First-principles data

HfSi4Ge5 (space group Cm) by PBE => density of states within about 0.2 eV of the Fermi level 0.138 states/eV per atom
GaInSe₃ (space group R3c) by revPBE => volume 26 Å³/atom
NiAs-type molybdenum mononitride, (0001) plane strained biaxially by +1.5% by r2SCAN => density of states within about 0.2 eV of the Fermi level 0.465 states/eV per atom, mean Fermi velocity 7.019 10⁵ m/s, energy relative to the unstrained cell 9.146 meV/atom, mean in-plane stress, positive in tension 9.515 GPa
MnCdSeTe (space group Cm), (001) plane strained biaxially by -1% by PBEsol => lattice constant a 18.64 Å, lattice constant b 4.333 Å, lattice constant c 8.766 Å, density 5.388 g/cm³, mean distance to the nearest neighbour 2.593 Å, shortest distance from Te to its first shell of neighbours 2.667 Å
HfZrTiSiO8 (space group I-4m2), +0.8% biaxial strain in the (001) plane by CHGNet 0.3.0 (machine-learned potential) => volume 12 Å³/atom
GaIn₃N₃As (space group P3m1) by PBE => volume 18 Å³/atom
Ge₂Sb₂S₅ (space group Cm) by PET-OMAD-S (machine-learned potential) => volume 22 Å³/atom
HfZrGe2O8 (space group P2), -1% biaxial strain in the (100) plane by HSE06@PBE => calculated smallest direct gap 5.550 eV
BaSrTi2O6 (space group Cm), +4.5% shear strain between [100] and [010] by r2SCAN => energy relative to the unstrained cell 3.741 meV/atom, shear stress 2.506 GPa
VZr₁₁O₂₄ (space group Pmm2), +3% biaxial strain in (001), no Poisson relaxation by CHGNet 0.3.0+D3(BJ) (machine-learned potential) => energy relative to the unstrained cell 29.57 meV/atom, mean in-plane stress, positive in tension 13.13 GPa
Ga₅Sb₄As (space group I4̄m2) by AM05 => energy of formation -0.2 eV/atom
Co₃IrSi₄ (space group R3) by LDA (remark: doubtful: it includes the strain energy of another functional's geometry) => energy of formation -0.7 eV/atom
VNb₂Ti₂N₅ (space group I4mm) by RPBE (remark: doubtful: it includes the strain energy of another functional's geometry) => energy of formation -1.1 eV/atom
CuPt-ordered GaInAs₂ (space group R3m), under 1 GPa pressure by LDA => volume 25 Å³/atom
cubic lead(II) zirconate (space group Pm3̄m) by PBEsol => volume 14 Å³/atom; vs expt.: PbZrO3 (Pbam): volume = 14.27 Å³/atom (100 K, diffraction)
zirconium titanate (space group I4₁/amd), +1.5% biaxial strain in (100), no Poisson relaxation by MACE-MPA-0+D3(BJ) (machine-learned potential) => energy relative to the unstrained cell 8.135 meV/atom, mean in-plane stress, positive in tension 6.628 GPa
Al₂Sc₃N₅ (space group R3̄m), (0001) plane strained biaxially by +1.6% by PBE => volume 11 Å³/atom
Co2AlNi (space group Pmmm) by LDA => density of states within about 0.2 eV of the Fermi level 1.312 states/eV per atom, mean Fermi velocity 1.979 10⁵ m/s, spin polarisation near the Fermi level -70.65 %, largest spin moment on one atom 1.118 μB
Ti₃CrRbO₈ (space group Cm) by PBE+U => lattice constant a 14.41 Å, lattice constant b 3.020 Å, lattice constant c 10.20 Å, β of the conventional cell 134.6 °
Zn₂MgO₃ (space group P3m1) by MACE-MPA-0 (machine-learned potential) => elastic constant C44 38.71 GPa, Poisson's ratio (Hill average) 0.351, longitudinal speed of sound in a polycrystal 6.353 km/s, transverse speed of sound in a polycrystal 3.045 km/s, elastic Debye temperature 441.4 K
InCa (space group Pm3̄m), uniaxial strain ∥ [111]: +2% by r2SCAN => lattice constant a 3.867 Å, density 4.450 g/cm³, mean distance to the nearest neighbour 3.332 Å, shortest distance from In to its first shell of neighbours 3.332 Å, longest distance from In to its first shell of neighbours 3.398 Å, mean transverse strain -0.243 %; vs expt.: unstrained InCa (CsCl type, Pm-3m): a = 3.856 Å
Hg₂STe (space group P4/mmm), under 3 GPa pressure by PW91 => calculated band gap 0.0 eV
Li₂AgNaH₈N₄ (space group C2), uniaxial strain ∥ [001]: +1.2% by PBEsol => lattice constant a 7.790 Å, lattice constant b 10.14 Å, lattice constant c 5.425 Å, density 2.246 g/cm³, mean distance to the nearest neighbour 1.308 Å, shortest distance from N to its first shell of neighbours 1.031 Å
WNb (space group Cmmm), uniaxial strain ∥ [010]: +0.75% by PET-OMat-S (machine-learned potential) => energy relative to the unstrained cell 0.430 meV/atom, uniaxial stress, positive in tension 1.114 GPa